Simulation summary

Q: What does r2SCAN give for Mg<sub>3</sub>TaPd<sub>4</sub> [P4/mmm, no. 123]?
A: The unit-cell edge length a is 2.953 Å and the c lattice constant is 14.44 Å.

Q: What does HSE06 give for the (110) surface of Ta3Mo4Cr [P4/mmm] (11.1 Å film)?
A: The calculated bandgap is 0.00 eV.

Task: estimate the PBEsol+D3(BJ) result for Ag<sub>2</sub>TeCl<sub>6</sub> [R-3, no. 148] (remark: doubtful).
Answer: directionally averaged hole effective mass (harmonic mean) 2.508 mₑ

Q: What does r2SCAN give for a neutral S vacancy (site 3 of 4) in Pb8S5Se3 [P2/m] (32-atom cell)?
A: The average outward displacement of the defect's nearest neighbors is -0.049 Å and the largest displacement of a host atom is 0.073 Å.

Q: What does PBEsol give for Mg<sub>5</sub>Hf<sub>3</sub> (110) [P4/mmm, no. 123] (thickness t = 11.0 Å)?
A: The DOS near E<sub>F</sub> (about ±0.2 eV) is 0.766 states/eV per atom.

Task: estimate the HSE06 result for a (010) film of Ta3Mo2Rh (about 13 Å thick ({110} on the underlying cubic axes), with Cr for the outermost Mo).
Answer: calculated bandgap 0.00 eV

Task: estimate the r2SCAN result for a neutral Sr-site vacancy (8-fold site) in Sr<sub>4</sub>HfO<sub>6</sub> [R-3c, no. 167] (44-site supercell, all Δμ = 0 relative to the elemental phases).
Answer: formation energy E<sub>f</sub> 8.80 eV

Q: What does PBEsol give for a neutral Mg-site vacancy (site 1 of 5) in Mg<sub>13</sub>Co [C2/m, no. 12] (Mg-rich case, periodic cell with 28 atoms)?
A: The formation energy E<sub>f</sub> is 0.70 eV.

Q: What does r2SCAN give for a Mn dopant on a Li site in LiH<sub>2</sub>AsOF<sub>6</sub> [Imma, no. 74] (1 of 4 replaced)?
A: The total spin moment m<sub>s</sub> of the cell is 4 μ_B and the maximum site-projected spin moment is 4.313 μ_B.

When Pu3Ga (Pm-3m) is measured, the formation enthalpy is -158.2 kJ/mol (solution calorimetry).
Q: What does LDA give for Pu<sub>3</sub>Ga [Pm-3m, no. 221] (remark: not the ground state)?
A: The formation enthalpy is -0.26 eV/atom.

Task: estimate the PBEsol+DMFT result for YCr<sub>2</sub>CoC [P4/mmm, no. 123].
Answer: largest paramagnetic-state d-shell local moment at long times 1.633 μ_B and maximum instantaneous local moment of a d shell 2.453 μ_B

Task: estimate the r2SCAN result for SrCa<sub>2</sub>O<sub>3</sub> [P-3m1, no. 164].
Answer: unit-cell edge length a 3.484 Å, c lattice constant 8.555 Å, volumetric mass density 3.985 g/cm3, mean nearest-neighbour (NN) spacing 2.450 Å and average distance from Sr to its 6 nearest neighbors 2.533 Å

Task: estimate the PET-OMat-S (machine-learned potential) result for Mg<sub>3</sub>Ga<sub>2</sub>Al [Ibam, no. 72].
Answer: formation enthalpy -0.10 eV/atom

Q: What does r2SCAN+SOC give for La<sub>3</sub>B<sub>2</sub>N<sub>4</sub> (100) [Immm, no. 71] (thickness t = 5.4 Å) (remark: doubtful: the cells may differ in a second way, such as a distortion that only some of them made, so their differences needn't come from the stated change)?
A: The DOS near E<sub>F</sub> (about ±0.2 eV) is 0.367 states/eV per atom.

Q: What does GW (G0W0@r2SCAN) give for TaVO<sub>5</sub> [Pmc2<sub>1</sub>, no. 26]?
A: The calculated largest energy gap near the Fermi level is 3.049 eV and the calculated E<sub>gap</sub> (HOMO-LUMO) is 3.049 eV.

Q: What does PBEsol give for a Ta dopant on a Zr site in Zr<sub>2</sub>GaSb<sub>3</sub> [P-4m2, no. 115] (1 of 8 replaced)?
A: The DOS near E<sub>F</sub> (about ±0.4 eV) is 0.355 states/eV per atom.